Computed values

CuLiMgZn in F-43m, cubic
functional: DFT-PBEsol
remark: without LO-TO splitting
highest optical phonon frequency at Γ: 359 cm⁻¹

F<sub>6</sub>HgInRb in P312, trigonal
functional: N12
remark: without LO-TO splitting
highest optical phonon frequency at Γ: 464 cm⁻¹

InO<sub>6</sub>YZn<sub>3</sub> in R3m, rhombohedral
functional: SevenNet-l3i5+D3(BJ) (machine-learned potential)
remark: without LO-TO splitting
highest optical phonon frequency at Γ: 696 cm⁻¹

TaMoW6 in P4/mmm
functional: MACE-MPA-0 (machine-learned potential)
remark: without LO-TO splitting
highest optical phonon frequency at Γ: 221 cm⁻¹

AlAs<sub>3</sub>Ga<sub>3</sub>Sb in R3m, rhombohedral, +1.2% shear deformation between [0001] and [1-100]
functional: PET-OMat-S+D3(BJ) (machine-learned potential)
remark: without LO-TO splitting
highest optical phonon frequency at Γ: 344 cm⁻¹

NbO<sub>6</sub>SnTa in Cm, monoclinic, ε<sub>biax</sub> = +1% in the (001) plane
functional: SevenNet-l3i5 (machine-learned potential)
remark: without LO-TO splitting
highest optical phonon frequency at Γ: 793 cm⁻¹

Cd2Ge2P3Sb in C2
functional: PET-OMat-S (machine-learned potential)
remark: without LO-TO splitting
highest optical phonon frequency at Γ: 345 cm⁻¹

Bi<sub>2</sub>CsIn<sub>5</sub> in P3m1, trigonal
functional: PET-MAD-S 1.6 (machine-learned potential)
remark: without LO-TO splitting
highest optical phonon frequency at Γ: 164 cm⁻¹

FK<sub>3</sub>O<sub>4</sub> in I4/mmm, tetragonal
functional: HSEsol
remark: without LO-TO splitting
highest optical phonon frequency at Γ: 1303 cm⁻¹

N<sub>6</sub>Zn in P2<sub>1</sub>/c, monoclinic, ε<sub>biax</sub> = +1% in the (100) plane
functional: rVV10
remark: without LO-TO splitting
highest optical phonon frequency at Γ: 2177 cm⁻¹

SrBiS2Cl in C2/m
functional: DFT-PBEsol
remark: without LO-TO splitting
highest optical phonon frequency at Γ: 291 cm⁻¹

Ge2SeTe in R3m, -1.5% uniaxial strain along [1-100]
functional: r2SCAN+rVV10
remark: without LO-TO splitting
highest optical phonon frequency at Γ: 222 cm⁻¹

Ba3Lu4O9 in R32, +1% biaxial strain in the (0001) plane
functional: DFT-r2SCAN
remark: without LO-TO splitting
highest optical phonon frequency at Γ: 678 cm⁻¹

AsBrTe in P6<sub>3</sub>mc, hexagonal, fixed TeAsCl cell
functional: rVV10
remark: without LO-TO splitting
highest optical phonon frequency at Γ: 234 cm⁻¹

indium orthotantalate in C2/m, monoclinic, +1.5% strain along [010], no Poisson relaxation
functional: DFT-PBEsol
remark: without LO-TO splitting
highest optical phonon frequency at Γ: 888 cm⁻¹
experiment: unstrained InTaO4 (P2/c): highest zone-centre phonon = 829 cm⁻¹ (powder, Raman scattering)

Nb<sub>2</sub>Sb<sub>3</sub>Si in P-4m2, tetragonal
functional: DFT-PBEsol
remark: without LO-TO splitting
highest optical phonon frequency at Γ: 317 cm⁻¹

AsGa<sub>2</sub>Sb in P3m1, trigonal, P = 2 GPa
functional: DFT-r2SCAN
remark: without LO-TO splitting
highest optical phonon frequency at Γ: 265 cm⁻¹

AsLa<sub>2</sub>O<sub>2</sub>SbZn<sub>2</sub> in P4mm, tetragonal
functional: DFT-HSE06
remark: without LO-TO splitting
highest optical phonon frequency at Γ: 413 cm⁻¹

AgCl<sub>6</sub>NaPt in P312, trigonal
functional: DFT-r2SCAN
remark: without LO-TO splitting
highest optical phonon frequency at Γ: 331 cm⁻¹

AuInSb<sub>2</sub> in Pmm2, orthorhombic
functional: DFT-HSE06
remark: doubtful: the cells may differ in a second way, such as a distortion that only some of them made, so their differences needn't come from the stated change; without LO-TO splitting
highest optical phonon frequency at Γ: 142 cm⁻¹

Cu<sub>2</sub>Pt in Fm-3m, cubic
functional: DFT-r2SCAN
remark: without LO-TO splitting
highest optical phonon frequency at Γ: 198 cm⁻¹

FeNi<sub>2</sub>Te<sub>4</sub> in C2/m, monoclinic, P = 5 GPa
functional: PET-OMat-S (machine-learned potential)
remark: without LO-TO splitting
highest optical phonon frequency at Γ: 227 cm⁻¹

KNbTe<sub>2</sub> in P6<sub>3</sub>/mmc, hexagonal
functional: PET-OMat-S+D3(BJ) (machine-learned potential)
remark: without LO-TO splitting
highest optical phonon frequency at Γ: 265 cm⁻¹

SrCaBr2 in R-3m
functional: DFT (LDA)
remark: without LO-TO splitting
highest optical phonon frequency at Γ: 188 cm⁻¹

tetrafluorosilane in I-43m, cubic
functional: PET-OMat-S+D3(BJ) (machine-learned potential)
remark: without LO-TO splitting
highest optical phonon frequency at Γ: 938 cm⁻¹

Cu<sub>2</sub>MgSrZn<sub>2</sub> in P-3m1, trigonal
functional: PET-OMAD-S (machine-learned potential)
remark: without LO-TO splitting
highest optical phonon frequency at Γ: 251 cm⁻¹

C<sub>4</sub>CrSiTi<sub>2</sub> in P3m1, trigonal
functional: PET-OMat-S (machine-learned potential)
remark: without LO-TO splitting
highest optical phonon frequency at Γ: 754 cm⁻¹

monoclinic hafnium dioxide in P2<sub>1</sub>/c, monoclinic
functional: DFT-r2SCAN
remark: without LO-TO splitting
highest optical phonon frequency at Γ: 770 cm⁻¹
experiment: highest zone-centre phonon = 773 cm⁻¹ (Raman scattering)

Ba2SrLa3Ca6 in I4mm, +3% biaxial strain in the (110) plane
functional: CHGNet 0.3.0 (machine-learned potential)
remark: without LO-TO splitting
highest optical phonon frequency at Γ: 124 cm⁻¹

LaLuO3 in P-6m2
functional: DFT-r2SCAN
remark: without LO-TO splitting
highest optical phonon frequency at Γ: 633 cm⁻¹

RuZnZr<sub>2</sub> in P4/mmm, tetragonal
functional: DFT-PBEsol
remark: without LO-TO splitting
highest optical phonon frequency at Γ: 225 cm⁻¹

LaLiO<sub>2</sub> in R-3m, rhombohedral
functional: MACE-MPA-0 (machine-learned potential)
remark: without LO-TO splitting
highest optical phonon frequency at Γ: 805 cm⁻¹